DFT (r2SCAN) predicts that ordered SnS0.4Se0.2Te0.4 (C2/m) has a formation energy of -0.32 eV per atom.
RPA@r2SCAN gives YCu2Al3 (P6/mmm) (remark: doubtful: it includes the strain energy of another functional's geometry) a formation energy of -0.46 eV per atom.
hybrid DFT (HSE06) predicts that Ag3NbSeTe3 (Ima2) has a formation energy of -0.41 eV per atom.
DFT (r2SCAN) predicts that Mg3MnO4 (Cmmm) has a formation energy of -2.68 eV per atom.
DFT (LDA) predicts that Sn3HfS3Se5 (P3m1) (remark: doubtful: it includes the strain energy of another functional's geometry) has a formation energy of -0.66 eV per atom.
vdW-DF-cx gives VPt3 (P63/mmc) a formation energy of -0.45 eV per atom. Experiment gives VPt3 (I4/mmm) a formation enthalpy of -110 kJ/mol (direct synthesis calorimetry at 1473 K).
PET-MAD-S 1.6 (machine-learned potential) gives Cu2GeSSe2 (Cmc21) a formation energy of -0.32 eV per atom.
DFT (r2SCAN) predicts that Co2BC3 (Fmmm) (remark: doubtful) has a formation energy of 0.31 eV per atom.
DFT (LDA) predicts that HfZr2SnTe8 (P2/m) (remark: doubtful: it includes the strain energy of another functional's geometry) has a formation energy of -0.64 eV per atom.
hybrid DFT (HSE06) gives TlF (P63/mmc) (remark: doubtful: it includes the strain energy of another functional's geometry) a formation energy of -1.68 eV per atom. Measurements on TlF (rhomb, Pbcm) find a formation enthalpy of -325.5 kJ/mol (298 K).
revTPSS predicts that PbSnO3 (I4/mcm) (remark: doubtful: it includes the strain energy of another functional's geometry) has a formation energy of -1.54 eV per atom.
hybrid DFT (HSE06) predicts that ordered CdS0.25Se0.5Te0.25 (R3m) has a formation energy of -0.54 eV per atom.
DFT (r2SCAN) predicts that Sc2TeSe (P1) has a formation energy of -1.52 eV per atom.
DFT (r2SCAN) predicts that Y3Rh2NiIn3 (P-62m) has a formation energy of -0.77 eV per atom.
r2SCAN+D3(BJ)-ATM+SOC gives Hf5W2 (R-3m) (remark: doubtful: it includes the strain energy of another functional's geometry) a formation energy of 0.19 eV per atom.
DFT (r2SCAN) gives Ca6NAsBi2 (Fm-3m) a formation energy of -1.17 eV per atom.
MACE-MPA-0 (machine-learned potential) gives Mo3Ru2 (R-3m) a formation energy of 0.23 eV per atom.
MS-PBEl gives RbKAuBr4 (Pmmm) (remark: doubtful: it includes the strain energy of another functional's geometry) a formation energy of -1.11 eV per atom.
DFT (LDA) predicts that PbZn2S3 (P3m1) (remark: doubtful: it includes the strain energy of another functional's geometry) has a formation energy of -0.63 eV per atom.
DFT (r2SCAN) predicts that AlGa2NAs2 (Imm2) has a formation energy of -0.43 eV per atom.
DFT (PBEsol) gives IrSeBr (Pmmn) (remark: doubtful: it includes the strain energy of another functional's geometry) a formation energy of -0.30 eV per atom.
PET-OMAD-S (machine-learned potential) predicts that Zr3NbSi2 (Cmcm) has a formation energy of -0.79 eV per atom.
DFT (LDA) gives ordered KO4I0.5Br0.5 (I-4m2) (remark: doubtful: it includes the strain energy of another functional's geometry) a formation energy of -0.65 eV per atom.
DFT (r2SCAN) predicts that ordered Zr0.75Ti0.25Se2 (P-43m) has a formation energy of -1.22 eV per atom.
PET-OMat-S (machine-learned potential) gives KAg2PS4 (I-42m) a formation energy of -0.49 eV per atom.
MACE-MPA-0 (machine-learned potential) gives LaPtAlO6 (P312) a formation energy of -2.10 eV per atom.
mBEEF gives ZrSn3S5Te3 (P3m1) (remark: doubtful: it includes the strain energy of another functional's geometry) a formation energy of -0.50 eV per atom.
PBEsol+D3 predicts that Ba3OS2 (P-3m1) (P-3m1 ordering, 17% unlike pairs) (remark: doubtful: it includes the strain energy of another functional's geometry) has a formation energy of -2.46 eV per atom.
PET-OMat-S (machine-learned potential) predicts that FeMnS3 (P21/m) has a formation energy of -0.50 eV per atom.
DFT (PBEsol) gives Zr2ScN (P63/mmc) a formation energy of -0.97 eV per atom.
DFT (r2SCAN) gives Cd2Mg5S4Se3 (R3m) a formation energy of -1.34 eV per atom.
DFT (r2SCAN) predicts that Hf2Zr2CrN5 (Immm) (FM state) has a formation energy of -1.66 eV per atom.